Calculated properties

## Be₂Li₂CTe (P4mm)
PBE+D3 results
remark: doubtful: it includes the strain energy of another functional's geometry
energy of formation: -0.12 eV/atom

## NbTaAu₂S₆ (Pmc2₁)
DFT (PBE) results
energy of formation: -0.57 eV/atom

## AlScGa₂O₆ (P4/mmm)
SevenNet-0 (machine-learned potential) results
energy of formation: -1.50 eV/atom

## GeSi6C7 (R3m)
DFT-LDA results
remark: doubtful: it includes the strain energy of another functional's geometry
energy of formation: 0.63 eV/atom

## SnHgCaSe₃ (P-6)
MACE-MPA-0 (machine-learned potential) results
energy of formation: -0.61 eV/atom

## PbGeF₈ (C2/m)
r²SCAN+rVV10 results
energy of formation: -2.28 eV/atom

## ZrSc₂BaS₄ (C2/m)
MACE-MPA-0 (machine-learned potential) results
energy of formation: -1.72 eV/atom

## ordered W₀.₇₅Mo₀.₂₅Si₂ (P2/m)
optB88-vdW results
energy of formation: -0.22 eV/atom

## BiAuS₂ (P3m1)
DFT-LDA results
remark: doubtful: it includes the strain energy of another functional's geometry
energy of formation: -0.02 eV/atom

## AgAu (R-3m)
PBE+SOC results
remark: doubtful: it includes the strain energy of another functional's geometry
energy of formation: -0.04 eV/atom
measured: Ag0.5Au0.5 (alloy, Fm-3m): formation enthalpy = -0.95 kcal/mol (solid solution)

## TlAgTe (Pnma)
DFT (PBEsol) results
energy of formation: -0.17 eV/atom
measured: formation enthalpy = -63.59 kJ/mol (298 K, EMF)

## ZrWTe8 (P422)
MACE-MPA-0 (machine-learned potential) results
energy of formation: -0.34 eV/atom

## GaAuBa₂H₈ (P4mm)
PET-MAD-S 1.6 (machine-learned potential) results
remark: doubtful: it includes the strain energy of another functional's geometry
energy of formation: -0.17 eV/atom

## Zr3CN (R-3)
WC results
remark: doubtful: it includes the strain energy of another functional's geometry
energy of formation: -1.15 eV/atom

## NiCo₄Si₁₀ (I4/mmm)
DFT (PBEsol) results
energy of formation: -0.58 eV/atom

## TaSnS4 (P-6m2)
SCAN results
remark: doubtful: it includes the strain energy of another functional's geometry
energy of formation: -0.60 eV/atom